First-principles data

Formula & Space group & Theory & Mean atomic volume [Å3/atom] & experiment \\
\hline
CaIn$_2$Ir & Cmcm, #63 & r2SCAN & 22.4 & - \\
Al$_2$SiTi & P4/nmm, #129 & PBE & 15.0 & - \\
BrCl$_5$Y$_2$ & Pm, #6 & r2SCAN+rVV10 & 24.4 & - \\
RbOCN & Pbcm & r2SCAN+rVV10 & 17.6 & - \\
Be$_3$Cl$_2$H$_4$ & P1, #1 & HSE06 & 13.0 & - \\
BiMg$_2$O$_6$V & Cmcm, #63 & r2SCAN+rVV10 & 13.1 & - \\
B$_2$CuMnO$_6$ & P$\bar{1}$, #2 & r2SCAN & 8.7 & - \\
Zr2Ru & I4/mcm & r2SCAN & 20.2 & - \\
KZnAs & P213 & r2SCAN+rVV10 & 25.6 & KZnAs (P63/mmc): volume 26.43 Å³/atom (diffraction) \\
lutetium sesquisulfide (Lu$_2$S$_3$) & R$\bar{3}$c, #167 & r2SCANh & 23.7 & - \\
BGdPt$_3$ & P4mm, #99 & r2SCAN & 16.0 & - \\
B$_2$BaO$_6$Si & R$\bar{3}$c, #167 & r2SCAN & 11.0 & - \\
Nb$_3$S$_7$ & P$\bar{3}$, #147 & r2SCAN & 22.0 & - \\
Bi$_2$CdK$_4$ & R$\bar{3}$m, #166 & r2SCAN+rVV10 & 45.8 & - \\
CSb$_2$Sc$_4$ & I4/mmm, #139 & r2SCAN & 20.9 & - \\
CrMo$_3$N$_5$Na & R3m, #160 & r2SCAN & 10.1 & - \\